Simulation summary

## K<sub>2</sub>HOCl (P2<sub>1</sub>/m), uniaxial strain ∥ [001]: -1%
PBEsol results
volume: 20 A^3/atom

## PtAgBi<sub>2</sub> (P-3m1)
r2SCAN+rVV10 results
volume: 24 A^3/atom

## V<sub>2</sub>IrC (R3m), uniaxial strain ∥ [11-20]: -0.5%
HSE06 results
volume: 11 A^3/atom

## HfNbPd<sub>4</sub> (Pmmm)
PBEsol results
volume: 16 A^3/atom

## zinc-blende InP (F-43m), uniaxial strain ∥ [110]: +0.8%
PBEsol results
volume: 25 A^3/atom
lab value: unstrained InP (F-43m): volume = 25.41 Å³/atom (diffraction)

## Zr<sub>4</sub>GaSnN<sub>2</sub> (P-6m2)
PBEsol results
volume: 16 A^3/atom

## Zn<sub>3</sub>CdS<sub>2</sub>Se<sub>2</sub> (Cm)
r2SCAN results
volume: 23 A^3/atom

## Sc<sub>2</sub>O<sub>2</sub>IBr (C2/m)
MACE-MPA-0+D3(BJ) (machine-learned potential) results
volume: 21 A^3/atom